Calculated properties

PbSi₂C₂Sn [#156], -3.6% uniaxial strain along [0001]; rSCAN; density of states within about 0.4 eV of the Fermi level: 0.237 states/eV per atom
Pt4S4Se3Te [P3m1], on the lattice of Mo4S4Se3Te; PBE+D3(BJ); density of states within about 0.4 eV of the Fermi level: 0.616 states/eV per atom
RuAl₂B₆ [#166], R-3m order with 67% unlike pairs; PBE; density of states within about 0.4 eV of the Fermi level: 0.407 states/eV per atom
HfTaSi₂O₈ [#12], -0.75% biaxial strain in the (100) plane; PBE+D3(BJ) (remark: doubtful); density of states within about 0.4 eV of the Fermi level: 0.085 states/eV per atom
HfSi [Cmmm], started as Amm2; LDA; density of states within about 0.4 eV of the Fermi level: 0.519 states/eV per atom
MoPt₂Si₃ [#26], -0.5% uniaxial strain along [001]; PBE; density of states within about 0.4 eV of the Fermi level: 0.203 states/eV per atom
Na₂LiNi₃O₆ [#2], -4.5% biaxial strain in the (010) plane; RPBE; density of states within about 0.4 eV of the Fermi level: 0.350 states/eV per atom; spin polarisation near the Fermi level: 89.65 %; largest spin moment on one atom: 0.793 μB
CuS [P63mc]; LDA; density of states within about 0.4 eV of the Fermi level: 0.713 states/eV per atom
W2Sn2S5Te3 [P3m1], -0.5% biaxial strain in the (0001) plane; LDA; density of states within about 0.4 eV of the Fermi level: 0.244 states/eV per atom
Hf₂ZrCN₂ [#5], Imm2 order; LDA; density of states within about 0.4 eV of the Fermi level: 0.252 states/eV per atom
W₆MoN₇ [#187], +1% biaxial strain in the (11-20) plane; r²SCAN; density of states within about 0.4 eV of the Fermi level: 0.516 states/eV per atom; energy relative to the unstrained cell: 4.859 meV/atom; mean in-plane stress, positive in tension: 7.573 GPa
MgCo₆Ge₆ [#191], +2.4% uniaxial strain along [11-20]; LDA; density of states within about 0.4 eV of the Fermi level: 0.633 states/eV per atom
HfTi₃Nb₂N₆ [#156], at 6 GPa; r²SCAN; density of states within about 0.4 eV of the Fermi level: 0.406 states/eV per atom
WFeCu₂Sb₂ [#99], +3% uniaxial strain along [110]; PBEsol (remark: doubtful: the average over energy may be far from the value at the Fermi level itself, and can even change the other way); density of states within about 0.4 eV of the Fermi level: 0.729 states/eV per atom
Hf₆AlSiC₄ [#187]; PBE; density of states within about 0.4 eV of the Fermi level: 0.253 states/eV per atom
Sb4NCl [P3m1]; LDA; density of states within about 0.4 eV of the Fermi level: 0.357 states/eV per atom
VHfTaC3 [P-3m1], +1.6% uniaxial strain along [0001]; rev-vdW-DF2; density of states within about 0.4 eV of the Fermi level: 0.352 states/eV per atom
In [#166]; PBE (remark: doubtful); density of states within about 0.4 eV of the Fermi level: 0.452 states/eV per atom
HfTa₂Nb₂N₅ [#107], I4mm order with 40% unlike pairs; LDA; density of states within about 0.4 eV of the Fermi level: 0.344 states/eV per atom
TiCo6Ge6 [P6/mmm], -3.6% biaxial strain in the (11-20) plane; WC; density of states within about 0.4 eV of the Fermi level: 0.712 states/eV per atom
Pb₂CGe [#8], -2% biaxial strain in the (100) plane; LDA (remark: doubtful); density of states within about 0.4 eV of the Fermi level: 0.314 states/eV per atom
Ti₄CoAl₇ [#44], -3% biaxial strain in the (001) plane; PBE+rVV10L; density of states within about 0.4 eV of the Fermi level: 0.579 states/eV per atom
Cr3Te4 [C2/m], spins ferromagnetic; PBE; density of states within about 0.4 eV of the Fermi level: 0.352 states/eV per atom; spin polarisation near the Fermi level: 70.55 %; largest spin moment on one atom: 3.853 μB; vs expt.: Cr3Te4 (monoclinic, C2/m): ordered moment 2.68 μB (single crystal, for Cr, 3 K, field-dependent magnetization M(H))
orthorhombic LaVO₃, +1% biaxial strain in the (001) plane, other dimensions held; PBEsol; density of states within about 0.4 eV of the Fermi level: 0.497 states/eV per atom; spin polarisation near the Fermi level: 97.43 %; largest spin moment on one atom: 1.731 μB; vs expt.: unstrained LaVO3 (distorted perovskite, Pnma): ordered moment 1.3 μB (for V, neutron scattering)